tetragonal HfTiMoN<sub>3</sub> (I4mm) / MACE-MPA-0 (machine-learned potential) / atomic volume: 10.7 Å3/atom
monoclinic ordered NiSi<sub>0.75</sub>Ge<sub>0.25</sub> (Pm) / PBE / atomic volume: 12.6 Å3/atom
Pb2Ru2O5 (P4/mmm) / PBEsol / atomic volume: 13.4 Å3/atom
27R-SiC (R3m), -2.4% uniaxial strain along [1-100] / PET-OMat-S (machine-learned potential) / atomic volume: 10.3 Å3/atom [experiment: unstrained SiC (27-layer polytype, R3m): volume 10.34 Å³/atom (diffraction)]
orthorhombic In<sub>3</sub>NSb<sub>2</sub> (Immm), at 4.5 GPa / PBE+D3(BJ) / atomic volume: 21.0 Å3/atom
tetragonal CuSn<sub>3</sub>O<sub>4</sub> (P4mm) / optB88-vdW / atomic volume: 17.9 Å3/atom
orthorhombic Co<sub>3</sub>Zn<sub>3</sub>As<sub>2</sub> (Pmm2) / MACE-MPA-0 (machine-learned potential) / atomic volume: 14.4 Å3/atom
monoclinic TaWMo<sub>2</sub>Se<sub>8</sub> (Cm), +1.5% uniaxial strain along [001] / GFN1-xTB (tight binding) / atomic volume: 19.3 Å3/atom
orthorhombic WMoGeSi<sub>3</sub> (Amm2), -2.25% uniaxial strain along [001] / PET-OMAD-S (machine-learned potential) / atomic volume: 13.5 Å3/atom
rhombohedral ordered Mg<sub>0.5</sub>Zn<sub>0.5</sub>O (R-3m), -2.4% biaxial strain in the (0001) plane / PET-OMAD-S (machine-learned potential) / atomic volume: 9.2 Å3/atom
orthorhombic TiGeSi (Fdd2), +1% uniaxial strain along [010] / MACE-MPA-0 (machine-learned potential) / atomic volume: 15.1 Å3/atom
trigonal Zn<sub>2</sub>Ga<sub>2</sub>Te<sub>5</sub> (P-3m1) / PBE+D3(BJ) / atomic volume: 24.4 Å3/atom
trigonal Mg<sub>3</sub>CdZn<sub>2</sub>O<sub>6</sub> (P3m1) / PBEsol / atomic volume: 10.0 Å3/atom
monoclinic GaNbO<sub>4</sub> (P2<sub>1</sub>/c) / SevenNet-l3i5 (machine-learned potential) / atomic volume: 10.3 Å3/atom [experiment: GaNbO4 (C2): volume 12.59 Å³/atom (diffraction)]
1T-TaSe2 (P-3m1), -2.25% biaxial strain in the (0001) plane / LDA / atomic volume: 19.9 Å3/atom [experiment: unstrained TaSe2 (P63/mmc): volume 21.58 Å³/atom (diffraction)]
rhombohedral GeS (R3m) / LDA / atomic volume: 18.8 Å3/atom [experiment: GeS (Pnma): volume 20.54 Å³/atom (diffraction)]
Ge2Bi2Te5 (R3m), +0.75% biaxial strain in the (0001) plane / LDA / atomic volume: 30.5 Å3/atom
trigonal In<sub>3</sub>GaN<sub>3</sub>As (P3m1), -1% biaxial strain in the (11-20) plane / GFN1-xTB (tight binding) / atomic volume: 17.8 Å3/atom
AlB2-type TiB<sub>2</sub> (P6/mmm), -2% biaxial strain in the (11-20) plane / PBEsol / atomic volume: 8.1 Å3/atom [experiment: unstrained TiB2 (P6/mmm): volume 8.55 Å³/atom (diffraction)]
Heusler Ni2MnSn (Fm-3m), -1.5% biaxial strain in the (111) plane / MACE-MPA-0 (machine-learned potential) / atomic volume: 13.7 Å3/atom [experiment: unstrained Ni2MnSn (Fm-3m): volume 13.91 Å³/atom (diffraction)]
trigonal ScInGa<sub>2</sub>O<sub>6</sub> (P-3m1), -1% biaxial strain in the (10-10) plane / PBEsol / atomic volume: 11.2 Å3/atom
trigonal InGa<sub>2</sub>P<sub>2</sub>As (P3m1) / r2SCAN / atomic volume: 22.8 Å3/atom
rock salt CsF (Fm-3m) / WC / atomic volume: 26.4 Å3/atom [experiment: volume 27.11 Å³/atom (diffraction)]
hexagonal Mn<sub>2</sub>RhCoGe<sub>2</sub> (P-6m2) / PET-OMat-S (machine-learned potential) / atomic volume: 13.3 Å3/atom
β-ZnP<sub>2</sub> / r2SCAN / atomic volume: 19.6 Å3/atom [experiment: ZnP2 (P41212): volume 19.99 Å³/atom (diffraction)]
trigonal Ta<sub>4</sub>WTiC<sub>6</sub> (P3m1) / PBEsol / atomic volume: 10.7 Å3/atom
hexagonal ZnIn (P-6m2) / CHGNet 0.3.0 (machine-learned potential) / atomic volume: 22.2 Å3/atom
LiCuO2 (C2/m) / PET-OMAD-S+D3(BJ) (machine-learned potential) / atomic volume: 8.8 Å3/atom
trigonal ordered Ge<sub>0.25</sub>Si<sub>0.75</sub>O<sub>2</sub> (P3), -1.5% biaxial strain in the (0001) plane / PBE / atomic volume: 16.2 Å3/atom
monoclinic ZnGaS<sub>2</sub>Cl (P2/m) / MACE-MPA-0 (machine-learned potential) / atomic volume: 21.6 Å3/atom
tetragonal PbRu<sub>2</sub>SnO<sub>6</sub> (P4/mmm), at 2 GPa / LDA / atomic volume: 11.6 Å3/atom
orthorhombic WRu<sub>3</sub> (Pmmm) / PET-OMat-S (machine-learned potential) / atomic volume: 14.4 Å3/atom